Simulation summary

Within DFT (r2SCAN), tetragonal SrMnCoP₂ [I4̄m2, No. 119] is found to have a bulk modulus of 97 GPa. rhombohedral CaSrBiAsO₆ [R3, No. 146] was studied in PET-MAD-S 1.6 (machine-learned potential) (remark: without LO-TO splitting), where its highest zone-center phonon equals 697 cm-1. Within DFT (r2SCAN), monoclinic ordered Hg₀.₂₅Zn₀.₅Cd₀.₂₅S₀.₂₅Se₀.₇₅ [Cm, No. 8] is found to have a volume of 24.9 Å³/atom. CuAl2-type Ta2Ni [I4/mcm] (+1% biaxial strain in the (100) plane) was studied in DFT (PBEsol), where its density of states within about 0.2 eV of the Fermi level equals 0.987 states/eV per atom, its energy relative to the unstrained cell equals 3.180 meV/atom and its mean in-plane stress, positive in tension equals 3.319 GPa. Within DFT (PBEsol), hexagonal KClF₂ [P6₃/mmc, No. 194] is found to have a volume of 22.8 Å³/atom. Sc4La [I4/m] was studied in PET-MAD-S 1.6 (machine-learned potential), where its bulk modulus equals 41 GPa. orthorhombic ordered RuCuZn₁.₅Cd₀.₅ [Fmmm, No. 69] (+2% biaxial strain in the (001) plane) was studied in SevenNet-0 (machine-learned potential), where its energy relative to the unstrained cell equals 4.848 meV/atom and its mean in-plane stress, positive in tension equals 2.600 GPa. 33R-SiC [R3m] (+3% biaxial strain in the (0001) plane) was studied in DFT (r2SCAN), where its strain normal to the (0001) plane equals -0.499 %. Within HSE06+D3(BJ), Sn3S4Se2 [C2/m] is found to have a calculated smallest direct gap of 1.837 eV. YScIn2N4 [C2/m] was studied in r2SCAN+D3(BJ)-ATM, where its calculated band gap equals 2.41 eV. monoclinic ordered Zr₀.₅Ti₀.₅Si₂ [C2/m, No. 12] was studied in hybrid DFT (HSE06), where its volume equals 15.1 Å³/atom. B4N3As [P3m1] (-1.2% biaxial strain in the (0001) plane) was studied in hybrid DFT (HSE06), where its density of states within about 0.2 eV of the Fermi level equals 0.148 states/eV per atom. Within rSCAN, InSnSb [P63mc] (remark: doubtful) is found to have a density of states within about 0.2 eV of the Fermi level of 0.373 states/eV per atom. Zn3Se2Te [C222] was studied in DFT (PBEsol), where its shear modulus (Hill average) equals 31.98 GPa, its Young's modulus (Hill average) equals 82.60 GPa, its Poisson's ratio (Hill average) equals 0.291, its longitudinal speed of sound in a polycrystal equals 4.216 km/s and its transverse speed of sound in a polycrystal equals 2.288 km/s. Within hybrid DFT (HSE06), monoclinic Mg₂Nb₂Se₇ [C2/m, No. 12] is found to have a calculated smallest direct gap of 0.904 eV. Within DFT (PBEsol), LaRhPb3 [I4mm] is found to have a density of states within about 0.2 eV of the Fermi level of 0.389 states/eV per atom, a shear modulus (Hill average) of 9.68 GPa, a Young's modulus (Hill average) of 27.76 GPa, an elastic constant C11 of 112.7 GPa, an elastic constant C12 of 41.57 GPa and an elastic constant C13 of 56.71 GPa. orthorhombic ordered Ga₀.₇₅Al₀.₂₅As₀.₅Sb₀.₅ [Pmm2, No. 25] was studied in DFT (LDA), where its formation energy equals -0.23 eV/atom. monoclinic CsSnF₂Br [Cm, No. 8] was studied in PBEsol+D3(BJ), where its volume equals 27.1 Å³/atom. Within hybrid DFT (HSE06), tetragonal VTiTaO₆ [P4₂nm, No. 102] is found to have a calculated band gap of 2.50 eV. Within DFT (r2SCAN), tetragonal AgGaS₂ (-0.75% uniaxial strain along [001]) is found to have a lattice constant a of 5.773 Å, a lattice constant c of 10.31 Å, a density of 4.671 g/cm³, a mean distance to the nearest neighbour of 2.353 Å, a shortest distance from Ag to its first shell of neighbours of 2.557 Å and a longest distance from Ag to its first shell of neighbours of 2.557 Å. In the lab, unstrained AgGaS2 (I-42d) shows a = 5.755 Å. In the lab, unstrained AgGaS2 (chalcopyrite, I-42d) shows a density of 4.72 g/cm³ (X-ray). orthorhombic ZrTa₂C₃ [Immm, No. 71] was studied in SevenNet-0 (machine-learned potential), where its lowest optical phonon at the zone centre (negative if imaginary) equals 79.87 cm⁻¹. alpha-MoTe₂ (-1.5% uniaxial strain along [0001], other dimensions held) was studied in DD-r2SCANH, where its calculated smallest direct gap equals 1.319 eV. As measured, unstrained MoTe2 (P63/mmc) has a smallest direct gap of 1.03 eV (room-temperature photoluminescence). Within DFT (PBEsol), monoclinic Na₂CdGeSeS₃ [Cm, No. 8] is found to have an electron effective mass of 0.47 m_e. hexagonal AlB₂N₃ [P6₃mc, No. 186] (-1.5% biaxial strain in the (0001) plane) was studied in DFT (r2SCAN), where its lattice constant a equals 2.707 Å, its lattice constant c equals 13.64 Å, its density equals 3.477 g/cm³, its mean distance to the nearest neighbour equals 1.593 Å, its shortest distance from B to its first shell of neighbours equals 1.522 Å and its longest distance from B to its first shell of neighbours equals 1.654 Å.